BeAg2TiS4 (space group #121), -2% uniaxial strain along [100] / DFT-r2SCAN (remark: without LO-TO splitting) / highest zone-center phonon: 480 cm⁻¹
NbIrCo (space group #194), +3.6% uniaxial strain along [11-20] / DFT-HSE06 (remark: without LO-TO splitting) / highest zone-center phonon: 242 cm⁻¹
Mg2Pd3Sb (space group #164), -2.4% biaxial strain in the (0001) plane / PET-MAD-S 1.6 (machine-learned potential) (remark: without LO-TO splitting) / highest zone-center phonon: 275 cm⁻¹
VTe2 (space group P-6m2), +2% biaxial strain in the (0001) plane / rVV10 (remark: without LO-TO splitting) / highest zone-center phonon: 265 cm⁻¹
In2Ga4PAs5 (space group #25) / B3LYP (remark: without LO-TO splitting) / highest zone-center phonon: 340 cm⁻¹
Mo2AlC (space group #166), on the lattice of Ti2AlC / PET-OMat-S (machine-learned potential) (remark: without LO-TO splitting) / highest zone-center phonon: 589 cm⁻¹
HfTiO4 (space group Pmn21) / DFT-PBEsol (remark: without LO-TO splitting) / highest zone-center phonon: 726 cm⁻¹
CaGa2O4 (space group #63), on the lattice of CaIn2O4 / DFT-PBEsol (remark: without LO-TO splitting) / highest zone-center phonon: 505 cm⁻¹
ZrTi2Ru3 (space group #123) / DFT-r2SCAN (remark: without LO-TO splitting) / highest zone-center phonon: 352 cm⁻¹
NaGaGeSeS3 (space group #1) / DFT-PBEsol (remark: without LO-TO splitting) / highest zone-center phonon: 387 cm⁻¹
Ga3Al4Sb7 (space group #160) / PET-MAD-S 1.6+D3(BJ) (machine-learned potential) (remark: without LO-TO splitting) / highest zone-center phonon: 327 cm⁻¹
YTiPO (space group #129) / DFT-PBEsol (remark: without LO-TO splitting) / highest zone-center phonon: 498 cm⁻¹
shcherbinaite (V2O5) / rVV10 (remark: without LO-TO splitting) / highest zone-center phonon: 991 cm⁻¹; vs experimental value: highest zone-centre phonon 996 cm⁻¹ (layered V2O5 (PDF 41-1426), powder, operando Raman spectroscopy)
Mn2CoGa (space group #216), +2.4% biaxial strain in the (111) plane, other dimensions held / DFT-PBEsol (remark: doubtful; without LO-TO splitting) / highest zone-center phonon: 280 cm⁻¹
ZnHgSeTe (space group #156) / DFT-r2SCAN (remark: without LO-TO splitting) / highest zone-center phonon: 214 cm⁻¹
Cr2Co (space group #227) / DFT-PBEsol (remark: without LO-TO splitting) / highest zone-center phonon: 346 cm⁻¹
Co2Si (space group Fm-3m), on the lattice of Ir2Si / DFT-r2SCAN (remark: without LO-TO splitting) / highest zone-center phonon: 293 cm⁻¹
PbAg2S2 (space group #164) / DFT-r2SCAN (remark: without LO-TO splitting) / highest zone-center phonon: 248 cm⁻¹
AlBAs2 (space group #115) / DFT-PBEsol (remark: without LO-TO splitting) / highest zone-center phonon: 621 cm⁻¹
spinel Ni2GeO4, at 4 GPa / DFT-HSE06 (remark: without LO-TO splitting) / highest zone-center phonon: 790 cm⁻¹
MnPd2In (space group Fm-3m) / DFT-HSE06 (remark: without LO-TO splitting) / highest zone-center phonon: 182 cm⁻¹
Mg4SSe3 (space group #221), -1.5% uniaxial strain along [001] / DFT-PBEsol (remark: without LO-TO splitting) / highest zone-center phonon: 268 cm⁻¹
TaNb2Mo2Rh (space group #107) / DFT-r2SCAN (remark: without LO-TO splitting) / highest zone-center phonon: 264 cm⁻¹
Sc2PO (space group #166) / DFT-HSE06 (remark: without LO-TO splitting) / highest zone-center phonon: 425 cm⁻¹